First-principles data

Cd2Al4Cr3Te12 [P-3m1]
functional: r2SCAN+rVV10
enthalpy of formation: -0.46 eV/atom

Be13C5N2 [Pnma], H_i
functional: the study of a defect (r2SCAN, against HSE06's band edges)
defect formation energy at mid-gap under the most favorable growth conditions: 2.18 eV

half-Heusler ZrNiBi
functional: DFT-r2SCAN
net magnetization: 0.00 μ_B/atom

Sr2Y2Sc6In4O3 [I4/mmm]
functional: DFT-r2SCAN
enthalpy of formation: -1.46 eV/atom

UCr4C4 [I4/m]
functional: DFT-r2SCAN
site magnetic moment (max.): 1.46 μ_B
magnetization: 0.00 T
magnitude of the spin polarization at the Fermi level: 0.00 %

gallium orthoarsenate [Cmcm]
functional: DFT-HSE06
calculated direct band gap: 4.17 eV
volumetric mass density: 5.12 g cm⁻³
decomposition energy ΔEd (compound minus competing phases): 56 meV per atom
experimental value: GaAsO4 (hexagonal, P3121): density = 4.2 g/cm³

CaPd2Ga2 [I4/mmm], pH: 7
functional: a Pourbaix diagram (r2SCAN, with tabulated energies of ions and oxides)
ΔG_pbx (pH 7, 1.23 V): 3.23 eV/atom
fraction of atoms, not counting oxygen and hydrogen, that pass into solution or the gas phase at pH 7 and a potential of 1.23 V: 20 %
PBR based on oxygen-containing solid products (pH 7, 1.23 V): 1.1

Cr3Si-type Mo3Pt (321)
functional: DFT-r2SCAN
specific surface energy: 2.89 J/m^2

Hg4TeSe2S [I-42m]
functional: r2SCAN+rVV10
volume: 29.4 A^3/atom

calcium tetrafluoroborate [P21/c]
functional: DFT-r2SCAN
enthalpy of formation: -3.45 eV/atom

VSbO5 [P212121]
functional: r2SCAN+U+rVV10
enthalpy of formation: -1.90 eV/atom

LiNd3CuHf(SO4)4(TeO3)4 [P1]
functional: DFT-HSE06
enthalpy of formation: -1.93 eV/atom

ordered Ba0.5Ca0.5O [Pnma]
functional: r2SCAN0
net magnetization: 0.00 μ_B/atom

ruthenium(VIII) oxide [I-43m]
functional: DFT-r2SCAN
compression modulus: 7 GPa

Pb6Y2HfSn2Te13 (1-10) [P-1]
functional: r2SCAN+rVV10
valence band maximum below the vacuum level: 4.56 eV

SrMnGe [P4/nmm], compare: elements
functional: DFT-PBEsol
V0 (PBEsol): 22.56 A^3/atom
E_form at the PBEsol level: -0.304 eV/atom
PBEsol max. site moment: 3.26 μ_B
experimental value: volume = 24.24 Å³/atom (diffraction)

SrCa2Sn2O7 [Cmc21]
functional: DFT-HSE06
calculated direct band gap: 4.36 eV

Mn2FeNi6Ir3 [P-3m1]
functional: DFT-r2SCAN
volumetric mass density: 12.39 g cm⁻³
decomposition energy ΔEd (compound minus competing phases): 47 meV per atom
atomization energy per atom: 5.19 eV/atom
density of states at the Fermi level: 0.44 per eV per atom

PrBi8Fe7(BO3)16 [R3]
functional: r2SCAN+U
volume: 11.1 A^3/atom

FrMgSb [Pnma]
functional: DFT-r2SCAN
volume: 45.5 A^3/atom

C16 Zr2Ni [I4/mcm]
functional: DFT-r2SCAN
compression modulus: 123 GPa
experimental value: bulk modulus = 119 GPa (CuAl2 (C16) type, extrapolated to 0 K)

Li3TaSe4 [P-43m]
functional: r2SCAN+rVV10
volumetric mass density: 3.63 g cm⁻³
decomposition energy ΔEd (compound minus competing phases): 51 meV per atom
atomization energy per atom: 4.12 eV/atom

beryllium nitride [R-3c]
functional: DFT-HSE06
calculated direct band gap: 5.58 eV
experimental value: Be3N2 (Ia-3): band gap = 3.8 eV (film, ellipsometry)

K4(HNO3)3(NO3)4 [P1]
functional: r2SCAN+rVV10
STH binding energy: 0.83 eV
self-trapped hole level depth: 1.79 eV

BaInGe4N7 (11-23) [P63mc]
functional: DFT-r2SCAN
remark: may be polar
specific surface energy: 1.73 J/m^2

Sr3BrCl5 [C2/m]
functional: DFT-HSE06
calculated direct band gap: 6.28 eV

CsSc2Zr2N5 [R-3m]
functional: r2SCAN, harmonic
minimum optical phonon frequency at q = 0 (r2SCAN, imaginary given as negative): 50 1/cm
highest optical phonon frequency at the Gamma point calculated with r2SCAN without LO/TO splitting: 631 1/cm
DFT (r2SCAN) frequency of the lowest-lying period-doubling lattice mode (imaginary taken as negative): 30 1/cm
largest-magnitude imaginary frequency in the r2SCAN phonon spectrum (shown as negative, 0 if none): 0 1/cm
highest frequency in the r²SCAN phonon dispersion: 653 1/cm
centre of gravity of the r²SCAN vibrational density of states: 337 1/cm

Ta2BSe2 (0001) [R-3m]
functional: r2SCAN+rVV10
specific surface energy: 0.27 J/m^2

indium antimonate [P4/m]
functional: DFT-PBEsol
compression modulus: 92 GPa

Li2CdZn2SnS6 [P-4]
functional: DFT-r2SCAN
enthalpy of formation: -0.97 eV/atom

Co7Ni [Fm-3m]
functional: DFT-r2SCAN
site magnetic moment (max.): 1.98 μ_B
magnetization: 1.85 T
magnitude of the spin polarization at the Fermi level: 68 %
E(lowest non-FM order) − E(FM): 117 meV per magnetic atom

FePd [C2/m]
functional: DFT-r2SCAN
volumetric mass density: 9.80 g cm⁻³
decomposition energy ΔEd (compound minus competing phases): 69 meV per atom
atomization energy per atom: 4.44 eV/atom
density of states at the Fermi level: 0.69 per eV per atom